Calculated properties

the Bethe-Salpeter equation (on r²SCAN's bands, from HSE06's gap) gives GeSiS4 in I-4, No. 82 (gap: HSE06) a photon energy of the first bright exciton (counted from HSE06's gap) of 3.31 eV.
HSE06 predicts that hafnon (hafnium silicate) (temperature: 300) has a lattice thermal conductivity in its best direction at 300 K by the Boltzmann equation in HSE06 of 22.22 W/(m K), a mean lattice thermal conductivity with one isotope of each element at 300 K by the Boltzmann equation in HSE06 of 20.11 W/(m K), a share of the heat-carrying phonons' scattering that is by four-phonon collisions at 300 K by the Boltzmann equation in HSE06 of 3.2 %, a free path beyond which half of the heat is carried at 300 K by the Boltzmann equation in HSE06 of 82.6 nm, a lattice thermal conductivity along a at 300 K by the Boltzmann equation in HSE06 of 18.85 W/(m K) and a lattice thermal conductivity along b at 300 K by the Boltzmann equation in HSE06 of 18.85 W/(m K). Experiment gives it a thermal conductivity of 11 W/(m K) (polycrystal, 295 K).
r²SCAN gives the (100) surface of ZnSiN2 in I-42d a surface energy of 2.76 J/m2.
r²SCAN gives silver plumbite in C2/c, No. 15 a calculated band gap of 1.58 eV.
r²SCAN predicts that Sc6CP2 in P21/c, No. 14 has a bulk modulus of 86 GPa.
r²SCAN+rVV10, for the best-conducting or the mean polarisation gives Sc2BiSe in R-3m, No. 166 (remark: above a zero of ε1 at 1.32 eV that is too damped to count) an energy of the lowest plasmon for the best-conducting or the mean polarisation of 16.36 eV.
r²SCAN, for the best-conducting or the mean polarisation gives Ca2Al3Sn in Cm, No. 8 (remark: above a zero of ε1 at 0.97 eV that is too damped to count) an energy of the lowest plasmon for the best-conducting or the mean polarisation of 12.97 eV.
r²SCAN gives La2Al2Ge3 in C2/m a density of 5.46 g/cm³, an energy above competing phases of 17 meV/atom, a cohesive energy of 4.50 eV/atom and a states at Fermi level of 0.50 per eV per atom.
HSE06 gives monoclinic bismuth manganite in C2/c, No. 15 (temperature: 300) a share of the heat-carrying phonons' scattering that is by four-phonon collisions at 300 K by the Boltzmann equation in HSE06 of 15.7 % and a free path beyond which half of the heat is carried at 300 K by the Boltzmann equation in HSE06 of 16.2 nm.
strained cells' levels (r²SCAN, without spin-orbit coupling) predicts that Sn2Sb2Te5 in P-3m1, No. 164 has an electrons' deformation potential of 3.5 eV.
r²SCAN+rVV10 with independent particles and HSE06's gap, at 589 nm gives InAlS3 in P61, No. 169 a birefringence at 589 nm, if that lies below the direct gap of 0.003 and a refractive index at 589 nm, if that lies below the direct gap of 2.40.
PBEsol gives lukkulaisvaaraite (Ag2Pd14Te9) an energy of formation of -0.33 eV/atom.
HSE06 predicts that elpasolite-type K2NaGaF6 in Fm-3m has a calculated least direct gap of 8.71 eV.
r²SCAN gives tetragonal sodium tantalate a calculated band gap of 2.83 eV. Measurements on NaTaO3 (orthorhombic, Pnma) find a band gap of 4.1 eV (direct).
r²SCAN gives rock-salt SrO in Fm-3m a lattice thermal conductivity in its best direction at 300 K by the Boltzmann equation in r2SCAN of 13.44 W/(m K) and a rise in the lattice thermal conductivity in r2SCAN at 300 K with one isotope of each element of 0.34 %.
r²SCAN+U gives Ba3Fe2WO9 in P63mc (remark: without LO-TO splitting) a top optical phonon of 805 cm-1.
r²SCAN+rVV10 predicts that BaCaMgP2 in Cmc21, No. 36 has a density of 3.34 g/cm³, an energy above competing phases of -33 meV/atom and a cohesive energy of 3.95 eV/atom.
r²SCAN gives Mg2PtO4 in Imma, No. 74 a density of 6.60 g/cm³, an energy above competing phases of 11 meV/atom and a cohesive energy of 4.92 eV/atom.
r²SCAN predicts that Ti6VO12 in R-3, No. 148 has an energy of formation of -3.18 eV/atom.
r²SCAN predicts that Cr2Mn3Ga in P-3m1 has a shear modulus of 66 GPa and a Young's modulus of 159 GPa.
r²SCAN predicts that manganese pyroantimonate in Fd-3m, No. 227 has a net moment of 0.00 μB/atom.
r²SCAN gives aluminum arsenite in R-3, No. 148 a volume of 13.1 Å³/atom.
r²SCAN+rVV10 predicts that the (4-3-11) surface of La3NiAu3 in R-3 (no spin) has a surface energy of 1.03 J/m2.
r²SCAN predicts that the (101) surface of SrRhBi in Pnma has a work function of 2.61 eV.
HSE06 predicts that PbGe3Te4 in R3m, No. 160 has a calculated band gap of 0.86 eV.
r²SCAN predicts that the (111) face of Cu2AlSi2 in P4/nmm, No. 129 has a surface energy of 0.70 J/m2.
phonons alone in r²SCAN, at 300 K gives LaRuGe in P4/nmm a mean free path of electrons at 300 K in r2SCAN, with any correction for spin-orbit coupling of 2.4 nm and a phonon-limited resistivity at 300 K in r2SCAN, with any correction for spin-orbit coupling of 68.51 μΩ cm.
r²SCAN+rVV10 predicts that NaBiTe2 in Fd-3m has a bulk modulus of 34 GPa.
the Boltzmann equation for a metal (on r²SCAN's electron-phonon coupling, with PBEsol's spin-orbit correction) gives Sc3HfN4 in Cmmm, No. 65 a mean free path of electrons at 300 K in r2SCAN, with any correction for spin-orbit coupling of 17.1 nm, a phonon-limited resistivity at 300 K in r2SCAN, with any correction for spin-orbit coupling of 10.18 μΩ cm, a resistivity at 300 K of a square wire 8 nm wide in r2SCAN, with any correction for spin-orbit coupling of 24.9 μΩ cm, a Drude lifetime of the electrons at 300 K in r2SCAN, with any correction for spin-orbit coupling of 18.0 fs, a ratio of the highest to the lowest resistivity by direction of 1.03 and a phonon-limited resistivity at 300 K along the best direction of 10.08 μΩ cm.
r²SCAN predicts that scandium(III) selenide in Fddd, No. 70 has a bulk modulus of 52 GPa.
r²SCAN predicts that MgHfIr2 in Fm-3m, No. 225 has an energy of formation of -0.93 eV/atom.
vdW-DF-cx gives Ta3NbSe2 in P4mm a volume of 18.4 Å³/atom.